First-principles data

| crystal | space group | system | method | remark | calculated band gap Eg [eV] | expt. |
|---|---|---|---|---|---|---|
| hexagonal ThCd2(10-11) | P6/mmm, no. 191 | d_slab = 15.9 Å | PBEsol | - | 0.00 | - |
| CsCl-type LuCd | Pm-3m | (110) surface, 7.7 Å film | r2SCAN | - | 0.00 | - |
| rhombohedral Rh4Cu | R-3m, no. 166 | - | HSE06 | - | 0.00 | - |
| Rb3Cd2Cl7 | I4/mmm | (001) surface, 13.1 Å film | HSE06 | - | 3.85 | - |
| monoclinic MgLu2TiO6 | P21/c, no. 14 | - | HSE06 | - | 5.09 | - |
| LaY4Al2 | R-3m | - | HSE06 | - | 0.00 | - |
| tetragonal Pt7AlGe2 | I4/mmm, no. 139 | - | PBEsol | - | 0.00 | - |
| monoclinic RaPtBr5Cl | Cm, no. 8 | - | mBEEF | - | 1.60 | - |
| hexagonal RbLuO2 | P63/mmc, no. 194 | - | PBEsol | - | 3.47 | - |
| trigonal Y9Al3S2O | P-3m1, no. 164 | - | AM05 | - | 0.00 | - |
| CaPt2GeSi | P4/nmm | (100) surface, 12.7 Å film | r2SCAN | - | 0.00 | - |
| hexagonal MoNi5 | P-62m, no. 189 | - | mBEEF | - | 0.00 | - |
| monoclinic Cs2AuCuSe2(010) | C2/m, no. 12 | d_slab = 8.1 Å | HSE06 | - | 1.16 | - |
| Zr2ZnAl | - | (010) surface slab, ca. 8 Å thick, in the ordered crystal's own setting | PBEsol | - | 0.00 | - |
| Ta4NbW | P4/mmm | (110) surface, 9.2 Å film | HISS+SOC | - | 0.00 | - |
| orthorhombic Ta2NbGaN | Cmc21, no. 36 | - | r²SCAN+SOC | - | 0.00 | - |
| tetragonal TaNi2AlGe2 | I4mm, no. 107 | - | LDA | - | 0.00 | - |
| orthorhombic TaPbSe2 | Cmcm, no. 63 | - | PBEsol | - | 0.00 | TaPbSe2 (P-6m2): band gap = 0 eV (a metal, no gap) |
| tetragonal TiNb4Mo5 | P4/mmm, no. 123 | - | HSEsol | - | 0.00 | - |
| monoclinic Sn2Ge2SeTe3 | Cm, no. 8 | - | revPBE0 | doubtful | 1.09 | - |
| Fr4OCl2 | I4/mmm | (100) surface, 11.6 Å film | HSE06 | - | 1.58 | - |
| tetragonal V4CrMn(110) | P4/mmm, no. 123 | d_slab = 4.1 Å | r²SCAN+rVV10 | - | 0.00 | - |
| Au2Al | - | (001) film, about 11 Å thick, with Ag for the outermost Au | HSE06 | - | 0.00 | - |
| hexagonal YPt2Ga | P63/mmc, no. 194 | - | r2SCAN | - | 0.00 | - |